Calculated properties

When Ba3Sc2Ge4O14 (C2) is calculated with DFT (r2SCAN) (remark: signs depend on the cell's orientation), the r41 is -0.40 pm/V and the r61 is 0.40 pm/V.

We ran r2SCAN+rVV10 on Ba6TeSe3S2 (C2/m) (calculated at 600 K) and found that its 50% quantile of the κ_L-weighted phonon frequency distribution for a 100 nm grain size is 45 cm⁻¹ and its 90% quantile of the κ_L-weighted phonon frequency distribution for a 100 nm grain size is 86 cm⁻¹.

We ran hybrid DFT (HSE06) on SrCaNiF6 (P-31c) and found that its optical dielectric constant is 2.06, its refractive index n is 1.43, its birefringence Δn is 0.025, its sub-bandgap reflectance is 0.032 and its clamped-ion polarisability is 8.56 Å³ per formula unit.

We ran r2SCAN+U on Ca4NiO6 (R-3c) and found that its percent change in lattice parameter a per 1% change in volume is 0.36 and its linear strain along c (%) per 1% increase in volume is 0.28.

When CuGeO3 (P21/c) is calculated with DFT (r2SCAN), the centroid of the Cu-projected phonon DOS is 208 cm⁻¹, the centroid of the Ge-projected phonon DOS is 284 cm⁻¹ and the centroid of the O-projected phonon DOS is 488 cm⁻¹.

We ran r2SCAN+rVV10 on Ba2MnHfSe5 (Cmc21) (at 600 K) and found that its κ-weighted median phonon group velocity for transport along the least conductive direction is 1.2 km s⁻¹ and its median relaxation time τ of the heat carriers in the most thermally resistive direction is 9.6 ps.

We ran r2SCAN+rVV10 on ZnIn2SnAs4 (I-42m) (calculated at 600 K) and found that its 50% quantile of the κ_L-weighted phonon frequency distribution for a 100 nm grain size is 47 cm⁻¹ and its 90% quantile of the κ_L-weighted phonon frequency distribution for a 100 nm grain size is 113 cm⁻¹.

When Ag2HgSI2 (Cmc21) is calculated with hybrid DFT (HSE06), the optical dielectric constant is 5.12, the refractive index n is 2.26, the birefringence Δn is 0.146, the sub-bandgap reflectance is 0.150 and the clamped-ion polarisability is 25.4 Å³ per formula unit.

We ran DFT (r2SCAN) on Rb2W3O9(TeO3) (P31c) (calculated at 600 K) and found that its phonon frequency below which 50% of the heat is carried is 64 cm⁻¹ and its phonon frequency below which 90% of the heat is carried is 409 cm⁻¹.

When cubic Laves phase LuIr2 is calculated with PBEsol+SOC, the Drude plasma frequency is 2.3 eV, the Fermi velocity v_F (rms) is 0.20 ×10⁶ m/s, the logarithmic average phonon frequency ω_log is 12 meV, the α²F(ω)/ω-weighted RMS phonon energy is 14 meV, the EPC constant λ × second moment of the phonon energy ⟨ω²⟩ is 99 meV² and the phonon energy at 50% of the integrated e-ph coupling strength λ is 11 meV.

When Ba3Rh2ZrO9 (P63/mmc) is calculated with DFT (r2SCAN), the rms vibrational amplitude of oxygen in the c direction at 298 K is 0.085 Å and the square root of the mean-square displacement (MSD) of O along an axis normal to c at 298 K is 0.086 Å.

We ran DFT (r2SCAN) on LiScGeO4 (Pnma) and found that its mean Li on-site force constant is 41 N/m, its mean Sc on-site force constant is 254 N/m, its mean Ge on-site force constant is 594 N/m and its mean O on-site force constant is 241 N/m.

We ran HSE06+SOC on Li2BaMg2Ge2 (R-3m) and found that its Seebeck coefficient S of the undoped material at 300 K is -55 μV K⁻¹, its Seebeck coefficient S of the undoped material at 600 K is -49 μV K⁻¹ and its Seebeck coefficient S of the undoped material at 900 K is -46 μV K⁻¹.

When RbNa3Li12Si4O16 (I4/m) is calculated with DFT (r2SCAN), the rms vibrational amplitude of rubidium in the c direction at 298 K is 0.101 Å, the square root of the mean-square displacement (MSD) of Rb along an axis normal to c at 298 K is 0.108 Å, the rms vibrational amplitude of sodium in the c direction at 298 K is 0.122 Å, the square root of the mean-square displacement (MSD) of Na along an axis normal to c at 298 K is 0.122 Å, the rms vibrational amplitude of lithium in the c direction at 298 K is 0.100 Å and the square root of the mean-square displacement (MSD) of Li along an axis normal to c at 298 K is 0.110 Å.

We ran DFT (r2SCAN) on LiCl·H2O (Cmcm) and found that its E_form is -1.48 eV per atom. Experiment gives it a formation enthalpy of -712.5 kJ/mol for LiH2ClO (powder, 298.15 K, National Bureau of Standards evaluation of thermochemical measurements).

We ran r2SCAN+SOC on TaRuSb (F-43m) (remark: The undoped crystal's own electrons and holes change the coefficient by 10 μV/K or more up to 10¹⁹ per cm³ at 900 K, and the second set's often at heavier doping and lower temperature too. Those values hang on the gap, and on giving electrons and holes the same relaxation time. HSE06 gives these bands a gap of 1.27 eV) and found that its intrinsic conductivity normalised by the relaxation time τ at 600 K is 0.0037 ×10¹⁸ per Ω m s and its intrinsic conductivity normalised by the relaxation time τ at 900 K is 0.10 ×10¹⁸ per Ω m s.

We ran DFT (r2SCAN) on Ca2MgPd2 (Immm) and found that its dω/dP of the highest-frequency phonon is 7.9 cm-1/GPa, its Grüneisen parameter γ_i of the highest-wavenumber mode is 1.66, its minimum phonon Gruneisen parameter with a low-frequency cutoff of 50 cm-1 is 1.0 and its bulk modulus of elasticity is 58 GPa.

When CdZnS2 (P-4m2) (calculated at 600 K) is calculated with DFT (r2SCAN), the lattice contribution to the thermal conductivity is 5.7 W/mK, the κ_L (isotopically pure) is 5.8 W/mK, the lattice thermal conductivity at a grain size of 100 nm is 3.3 W/mK, the lattice thermal diffusivity (D_lat) is 3.1 mm²/s, the constant-volume heat capacity is 1.82 MJ/(m³ K) and the specific-heat-weighted anharmonic phonon linewidth in percent of frequency is 2.8.

When WTe2 (R3m) is calculated with r2SCAN and r2SCAN+rVV10 (remark: signs depend on the cell's orientation), the linear electrooptic coefficient r33 (electronic only) is 1.92 pm/V, the linear electrooptic coefficient r22 (electronic only) is 0.36 pm/V, the linear electrooptic coefficient r51 (electronic only) is 0.16 pm/V and the linear electrooptic coefficient r13 (electronic only) is 0.07 pm/V.

When ZrSn3F10 (Cmcm) is calculated with r2SCAN+rVV10, the cell volume per atom is 14.2 Å³ per atom.

We ran DFT (r2SCAN) on BaSi2As2 (P42mc) and found that its Fröhlich α for holes is 0.46 and its dimensionless Fröhlich coupling strength for conduction electrons is 0.76.

When AlAsO3 (R-3) (calculated at 300 K) is calculated with r2SCAN+rVV10, the lattice contribution to the thermal conductivity is 38 W/mK, the κ_L (isotopically pure) is 38 W/mK, the lattice thermal conductivity at a grain size of 100 nm is 15 W/mK, the lattice thermal diffusivity (D_lat) is 16 mm²/s, the constant-volume heat capacity is 2.32 MJ/(m³ K) and the specific-heat-weighted anharmonic phonon linewidth in percent of frequency is 0.89.

We ran r2SCAN+SOC on free carriers (electrons) in In(NO3)3 (Cc) (remark: The electrons are so heavy that they may hop rather than move in bands, which the calculation assumes) and found that its thermopower at 300 K for a doping level of 1e+18 cm⁻³ is -749 μV K⁻¹, its thermopower at 300 K for a doping level of 1e+19 cm⁻³ is -550 μV K⁻¹, its thermopower at 300 K for a doping level of 1e+20 cm⁻³ is -351 μV K⁻¹ and its thermopower at 300 K for a doping level of 1e+21 cm⁻³ is -145 μV K⁻¹.

We ran PBEsol+SOC on Ti3TaN4 (Pm-3m) and found that its highest phonon energy ħω_max is 83 meV.

When MgPtTeO6 (P-31c) is calculated with DFT (r2SCAN), the highest infrared-active longitudinal optical mode frequency is 706 cm⁻¹.

We ran DFT (r2SCAN) on NbO2 (P21/c) (calculated at 300 K) and found that its κ_L along a is 8.9 W/mK, its phonon thermal conductivity along b is 7.9 W/mK and its lattice thermal conductivity along the c axis is 9.1 W/mK. As measured, NbO2 (I41/a) has a thermal conductivity of 3 W/(m K) (film, 68 nm, in the basal plane, 295 K, time-domain thermoreflectance) and a thermal conductivity of 2.9 W/(m K) (film, 52 nm, along c, 295 K, time-domain thermoreflectance).

When hole-type charge carriers in Ge2OF2 (C2/m) is calculated with HSE06+SOC, the thermopower at 600 K for a doping level of 1e+18 cm⁻³ is 722 μV K⁻¹, the thermopower at 600 K for a doping level of 1e+19 cm⁻³ is 524 μV K⁻¹, the thermopower at 600 K for a doping level of 1e+20 cm⁻³ is 327 μV K⁻¹ and the thermopower at 600 K for a doping level of 1e+21 cm⁻³ is 140 μV K⁻¹.

We ran HSE06+SOC on hole-type charge carriers in LaSeF (P63/mmc) and found that its maximum PF/τ at 300 K is 6.3 ×10¹⁰ W/(m K² s), its maximum PF/τ at 600 K is 17 ×10¹⁰ W/(m K² s) and its maximum PF/τ at 900 K is 31 ×10¹⁰ W/(m K² s).

We ran HSE06+SOC on free carriers (electrons) in CaB2O4 (Pbcn) and found that its thermopower at 300 K for a doping level of 1e+18 cm⁻³ is -413 μV K⁻¹, its thermopower at 300 K for a doping level of 1e+19 cm⁻³ is -221 μV K⁻¹ and its thermopower at 300 K for a doping level of 1e+20 cm⁻³ is -73 μV K⁻¹.

We ran r2SCAN+rVV10 on BaGa2Te4 (P4/nbm) (calculated at 300 K) and found that its lattice contribution to the thermal conductivity is 1.9 W/mK, its κ_L (isotopically pure) is 1.9 W/mK, its lattice thermal conductivity at a grain size of 100 nm is 1.3 W/mK, its lattice thermal diffusivity (D_lat) is 1.6 mm²/s, its constant-volume heat capacity is 1.16 MJ/(m³ K) and its specific-heat-weighted anharmonic phonon linewidth in percent of frequency is 1.3.

When MgTiSiO5 (Cc) is calculated with DFT (r2SCAN) (remark: signs depend on the cell's orientation), the r33 is -82.0 pm/V, the r53 is 38.3 pm/V, the r31 is 33.1 pm/V, the r13 is -27.9 pm/V, the r51 is -17.7 pm/V and the r11 is 11.6 pm/V.

When hole-type charge carriers in lucabindiite (KAs4O6Cl) is calculated with HSE06+SOC, the thermopower at 900 K for a doping level of 1e+18 cm⁻³ is 786 μV K⁻¹, the thermopower at 900 K for a doping level of 1e+19 cm⁻³ is 588 μV K⁻¹, the thermopower at 900 K for a doping level of 1e+20 cm⁻³ is 390 μV K⁻¹ and the thermopower at 900 K for a doping level of 1e+21 cm⁻³ is 192 μV K⁻¹.